{"formula": "orthorhombic MoW3S8", "sg": "Imm2, No. 44", "case": "neutral S vacancy defect (VS) (site 4 of 4), 24-atom cell", "xc": "LAK", "calculated largest Eg near the Fermi energy [eV]": 0.352, "calculated energy of the lowest unoccupied state relative to the highest occupied state [eV]": 0.352, "experiment": "Mo0.25W0.75S2 (alloy, P63/mmc): optical gap 1.9 eV (1 layer, reflectance contrast at room temperature)"}
{"formula": "SrTiO3", "sg": "P4mm", "case": "Sc substituting for Ti, 25% Sc", "xc": "LDA", "calculated largest Eg near the Fermi energy [eV]": 2.355, "calculated energy of the lowest unoccupied state relative to the highest occupied state [eV]": 0.000, "experiment": "undoped SrTiO3 (Pm-3m): band gap 3.2 eV (298 K)"}
{"formula": "tetragonal Cd2SrPAs", "sg": "P4mm, No. 99", "case": "Ag at the Cd position (AgCd), 8.33% Ag", "xc": "GGA-PBEsol", "calculated largest Eg near the Fermi energy [eV]": 0.665, "calculated energy of the lowest unoccupied state relative to the highest occupied state [eV]": 0.000}
{"formula": "W3MoO12", "sg": "P4mm", "case": "N substituting for O (site 5 of 6), 8.33% N", "xc": "rSCAN", "calculated largest Eg near the Fermi energy [eV]": 0.262, "calculated energy of the lowest unoccupied state relative to the highest occupied state [eV]": 0.000}
{"formula": "α-tellurium dioxide", "sg": "P4_12_12, No. 92", "case": "neutral native O interstitial (O_i), 24-atom cell", "xc": "HSE06@PBE", "calculated largest Eg near the Fermi energy [eV]": 3.167, "calculated energy of the lowest unoccupied state relative to the highest occupied state [eV]": 3.167, "experiment": "undoped TeO2 (P41212): band gap 3.58 eV (powder, 295 K, diffuse reflectance)"}
{"formula": "hexagonal Mn3Cd2O8", "sg": "P6_3mc, No. 186", "xc": "HSE", "calculated largest Eg near the Fermi energy [eV]": 2.265, "calculated energy of the lowest unoccupied state relative to the highest occupied state [eV]": 2.265, "maximum atom-resolved spin moment [μ_B]": 3.041}
{"formula": "rhombohedral GaAl3O6", "sg": "R3, No. 146", "case": "Sn at the Al position (SnAl) (site 2 of 3), 8.33% Sn", "xc": "LAK", "calculated largest Eg near the Fermi energy [eV]": 3.726, "calculated energy of the lowest unoccupied state relative to the highest occupied state [eV]": 0.630, "experiment": "GaAl3O6 (alloy, R-3c): band gap 7.88 eV (film, XPS energy-loss onset)"}
{"formula": "orthorhombic Zn2BeS2Te", "sg": "Imm2, No. 44", "xc": "HSE06@PBE", "calculated largest Eg near the Fermi energy [eV]": 2.090, "calculated energy of the lowest unoccupied state relative to the highest occupied state [eV]": 2.090}
{"formula": "bixbyite indium oxide", "sg": "Ia-3, No. 206", "xc": "HSE06@PBE", "calculated largest Eg near the Fermi energy [eV]": 2.502, "calculated energy of the lowest unoccupied state relative to the highest occupied state [eV]": 2.502, "experiment": "band gap 2.9 eV (bixbyite, direct)"}
{"formula": "MgCdZn2O4", "sg": "P3m1", "xc": "GGA-PBE", "calculated largest Eg near the Fermi energy [eV]": 0.538, "calculated energy of the lowest unoccupied state relative to the highest occupied state [eV]": 0.538}
{"formula": "Ge5Si3", "sg": "P1", "xc": "HSE", "calculated largest Eg near the Fermi energy [eV]": 1.109, "calculated energy of the lowest unoccupied state relative to the highest occupied state [eV]": 1.109}
{"formula": "Mg4CdCuO6", "sg": "P2/m", "case": "N substituting for O (site 1 of 4), 16.7% N", "xc": "HSEsol", "calculated largest Eg near the Fermi energy [eV]": 1.046, "calculated energy of the lowest unoccupied state relative to the highest occupied state [eV]": 0.279, "maximum atom-resolved spin moment [μ_B]": 0.696}
{"formula": "rhombohedral Al2PAs", "sg": "R3m, No. 160", "case": "neutral Al vacancy defect (VAl) (next to 1 As and 3 P), under +1.2% of biaxial strain in the (0001) plane ({111} on the underlying cubic axes), 52-atom cell", "xc": "GGA-PBEsol", "calculated largest Eg near the Fermi energy [eV]": 1.150}
{"formula": "rhombohedral TlLuSe2", "sg": "R-3m, No. 166", "xc": "WC", "calculated largest Eg near the Fermi energy [eV]": 0.902, "calculated energy of the lowest unoccupied state relative to the highest occupied state [eV]": 0.902}
{"formula": "rutile germanium dioxide", "case": "Bi at the Ge position (BiGe), 1 in 8", "xc": "HSE", "remark": "doubtful", "calculated largest Eg near the Fermi energy [eV]": 1.349, "total magnetization of the cell [μ_B]": 0.000, "maximum atom-resolved spin moment [μ_B]": 0.000, "experiment": "undoped GeO2 (rutile, P42/mnm): band gap 4.6 eV (single crystal, spectroscopic ellipsometry)"}
{"formula": "trigonal AlInCu2O4", "sg": "P-3m1, No. 164", "xc": "HSE", "calculated largest Eg near the Fermi energy [eV]": 2.207, "calculated energy of the lowest unoccupied state relative to the highest occupied state [eV]": 2.207}
{"formula": "cubic TiSiO4 (titanium orthosilicate)", "sg": "F-43m, No. 216", "xc": "GGA-PBEsol", "calculated largest Eg near the Fermi energy [eV]": 4.095, "calculated energy of the lowest unoccupied state relative to the highest occupied state [eV]": 4.095}
{"formula": "trigonal SnGe2SeTe2", "sg": "P3m1, No. 156", "case": "neutral Ge antisite on the Se site (GeSe), 24-atom cell", "xc": "RPBE", "calculated largest Eg near the Fermi energy [eV]": 0.224, "calculated energy of the lowest unoccupied state relative to the highest occupied state [eV]": 0.000}
{"formula": "C (carbon)", "case": "substitutional N atom (NC) in a sheet, 1 in 32", "xc": "GGA-PBEsol", "calculated largest Eg near the Fermi energy [eV]": 0.206}
{"formula": "trigonal ZnMgO2", "sg": "P3m1, No. 156", "case": "neutral Mg vacancy defect (VMg) (site 3 of 3), 36-atom cell", "xc": "GGA-PBEsol", "remark": "doubtful: the moment doesn't fit the electron count, so bands are partly filled on this k-mesh", "calculated largest Eg near the Fermi energy [eV]": 1.732, "calculated energy of the lowest unoccupied state relative to the highest occupied state [eV]": 0.000, "experiment": "Mg0.5Zn0.5O (alloy): band gap 4.5 eV (film)"}
{"formula": "ScAl5N6", "sg": "R32", "case": "C substituting for N (site 2 of 3), 16.7% C", "xc": "mBJ", "calculated largest Eg near the Fermi energy [eV]": 2.960, "calculated energy of the lowest unoccupied state relative to the highest occupied state [eV]": 0.000}
{"formula": "trigonal S (sulfur)", "sg": "P3_121, No. 152", "xc": "r²SCAN", "calculated largest Eg near the Fermi energy [eV]": 2.812, "calculated energy of the lowest unoccupied state relative to the highest occupied state [eV]": 2.812, "experiment": "S (Fddd): band gap 2.5 eV"}
{"formula": "SnGeSi2O8", "sg": "Immm", "case": "neutral O vacancy (next to 2 Si), 36-atom cell", "xc": "HSE06@PBE", "calculated largest Eg near the Fermi energy [eV]": 3.570, "calculated energy of the lowest unoccupied state relative to the highest occupied state [eV]": 3.570}
{"formula": "monoclinic AlGa2In3N6", "sg": "Cm, No. 8", "case": "neutral N vacancy defect (VN) (next to 1 Al, 2 Ga and 1 In), 36-atom cell", "xc": "GGA-PBE", "calculated largest Eg near the Fermi energy [eV]": 1.245, "calculated energy of the lowest unoccupied state relative to the highest occupied state [eV]": 0.000}
{"formula": "monoclinic Mo2W2SSe7", "sg": "Cm, No. 8", "case": "neutral S antisite on the Se site (SSe) (site 5 of 7), 24-atom cell", "xc": "HSE06@PBE", "calculated largest Eg near the Fermi energy [eV]": 1.262, "calculated energy of the lowest unoccupied state relative to the highest occupied state [eV]": 1.262}
{"formula": "tetragonal Ti4LaSr2NaO12", "sg": "P-42m, No. 111", "xc": "HSE06+D3(BJ)", "calculated largest Eg near the Fermi energy [eV]": 3.326, "calculated energy of the lowest unoccupied state relative to the highest occupied state [eV]": 3.326}
{"formula": "hexagonal In2SrAs2", "sg": "P6_3/mmc, No. 194", "xc": "PBE0@PBE", "remark": "doubtful: the k-points may have missed a band edge, or a crossing of bands", "calculated largest Eg near the Fermi energy [eV]": 0.411, "calculated energy of the lowest unoccupied state relative to the highest occupied state [eV]": 0.411}
{"formula": "Sr2ZrSnO6", "sg": "I4/m", "case": "N substituting for O (6-fold site), 16.7% N", "xc": "GGA-PBEsol", "calculated largest Eg near the Fermi energy [eV]": 2.949}
{"formula": "α-LiH2N", "case": "C at the N position (CN), 25% C", "xc": "HSEsol", "remark": "doubtful", "calculated largest Eg near the Fermi energy [eV]": 2.807}
{"formula": "CsSi", "sg": "I41/acd", "case": "K substituting for Cs (12-fold site), 1 in 16", "xc": "HSE", "calculated largest Eg near the Fermi energy [eV]": 1.657, "calculated energy of the lowest unoccupied state relative to the highest occupied state [eV]": 1.657}
{"formula": "cubic WN2 (tungsten dinitride)", "sg": "Fd-3m, No. 227", "case": "O at the N position (ON), 1 in 16", "xc": "GGA-PBE", "remark": "doubtful", "calculated largest Eg near the Fermi energy [eV]": 0.651}
{"formula": "t-hafnium oxide", "case": "under +1% of biaxial strain in the (001) plane", "xc": "HSE06@PBE", "calculated largest Eg near the Fermi energy [eV]": 6.307, "calculated energy of the lowest unoccupied state relative to the highest occupied state [eV]": 6.307, "experiment": "unstrained HfO2 (phase not stated): band gap 5.8 eV"}